CaEu2Zn [P4/mmm] was studied in r2SCAN, where its mean formation energy of a set of vacancies equals 1.33 eV. Within PBE0, trigonal Ba₇LaTa₁₅TcO₄₈ [P3, #143] is found to have a computed band-gap energy of 4.56 eV. Bi2ZnV2O9 [Cmc21] was studied in r2SCAN+rVV10, where its magnetization M equals 0.00 μB/atom. rhombohedral Y₄N₃ [R3̄m, #166] was studied in r2SCAN+rVV10, where its bulk elastic modulus equals 117 GPa. Within r2SCAN+rVV10, HfSbTe4 [P2/m] is found to have a magnetization M of 0.00 μB/atom. Within r2SCAN+U, Ca11CuCo8Ge12O48 [C2] is found to have a computed minimum vertical gap between the valence and conduction bands of 1.57 eV. monoclinic TlCo₃S₅ [C2/m, #12] was studied in r2SCAN, where its modulus of rigidity (G) equals 39 GPa and its modulus of elasticity equals 100 GPa. karrooite (MgTi2O5) [Cmcm] was studied in r2SCAN, where its ΔEf equals -3.27 eV per atom. When it is measured, the formation enthalpy is -2509 kJ/mol, or -3.251 eV/atom (298 K, NIST-JANAF thermochemical tables). Within r2SCAN, hexagonal AlNbO₃ [P6̄m2, #187] is found to have a ΔEf of -2.95 eV per atom. The (130) face of orthorhombic CsCuSc₂Se₄ [Cmcm, #63] (another cut) was studied in r2SCAN+rVV10, where its surface formation energy equals 0.54 J m⁻². The (331) surface of Co2TaAl [Fm-3m] was studied in r2SCAN, where its WF equals 4.50 eV. TlCrGeSeS3 [P21/m] was studied in r2SCAN, where its density equals 5.09 g/cm³, its energy relative to competing phases equals 55 meV per atom and its cohesive energy of the solid equals 3.59 eV per atom. monoclinic Cu₂BeSiSe₂S₂ [C2, #5] was studied in HSE06, where its ΔEf equals -0.65 eV per atom. Within r2SCAN, a neutral In vacancy in BaIr2In9 [P6/mmm] (In-rich) is found to have a formation energy E_f of 0.99 eV. Within r2SCAN+rVV10, orthorhombic La₄GaN₅ [Cmc2₁, #36] is found to have a modulus of rigidity (G) of 46 GPa and a modulus of elasticity of 119 GPa. Within r2SCAN+U, triclinic GeMo₃₁O₄₇N [P1, #1] is found to have a ΔEf of -1.87 eV per atom. The (01-12) surface of TiPd3Cu2 [P-3m1] was studied in r2SCAN, where its WF equals 4.53 eV. Within HSE06+D3, monoclinic Cd₅(OH)S₄Cl [P2₁/m, #11] is found to have a magnetization M of 0.00 μB/atom. Within r2SCAN, an isolated Cu impurity in hexagonal Ta₃VN₄ [P6̄m2, #187] is found to have an E_sol(Cu) of 2.33 eV, a heat of solution of copper at its solubility limit of 2.33 eV and a misfit volume of Cu of -2.4 Å3. rhombohedral NaDyS₂ [R3̄m, #166] was studied in r2SCAN+rVV10, where its density equals 4.67 g/cm³ and its energy relative to competing phases equals -142 meV per atom. The (0001) face of hexagonal PrPtSb [P6₃mc, #186] was studied in r2SCAN, where its surface formation energy equals 1.19 J m⁻². Within r2SCAN, orthorhombic ZrPt₅Al [Cmmm, #65] is found to have a V/N of 15.6 A^3/atom. Within r2SCAN, orthorhombic Cs₃Hf₆Zr₄C₅O₁₀ [Cmcm, #63] is found to have a ΔEf of -2.35 eV per atom. AgInTe2 [I-42d] was studied in r2SCAN+rVV10, where its ΔEf equals -0.33 eV per atom. In experiments on it, the formation enthalpy is -123 kJ/mol. trigonal Sr₃Nb₆F₂₀ [P3̄c1, #165] was studied in DD-r2SCANH with spin-orbit coupling, where its computed band-gap energy equals 3.53 eV. MnIrSi [Pnma] was studied in r2SCAN, where its bulk elastic modulus equals 181 GPa. rhombohedral TlSbF₆ (thallium hexafluoroantimonate) [R3̄, #148] was studied in r2SCAN, where its ΔEf equals -2.48 eV per atom. Within r2SCAN, ZrAuGa [P63mc] is found to have a ΔEf of -0.69 eV per atom. MgHfO3 [R3c] was studied in HSE06, where its computed minimum vertical gap between the valence and conduction bands equals 6.93 eV, its computed Eg^SOC equals 6.89 eV, its density equals 7.32 g/cm³ and its energy relative to competing phases equals 29 meV per atom. Within r2SCAN, orthorhombic W₂NiRu [Pmmn, #59] is found to have a density of 15.77 g/cm³, an energy relative to competing phases of 85 meV per atom, a cohesive energy of the solid of 6.68 eV per atom and a density of states at the Fermi level of 0.65 per eV per atom. Within r2SCAN, a neutral N vacancy (V(N)) in hexagonal Na₆WN₄ [P6₃mc, #186] (N-rich) is found to have a formation energy E_f of 2.40 eV. Within PBEsol, hexagonal LaPd₅ [P6/mmm, #191] is found to have a V/N of 17.9 A^3/atom. In experiments on LaPd5 (P6/mmm), the volume is 17.97 Å³/atom (diffraction).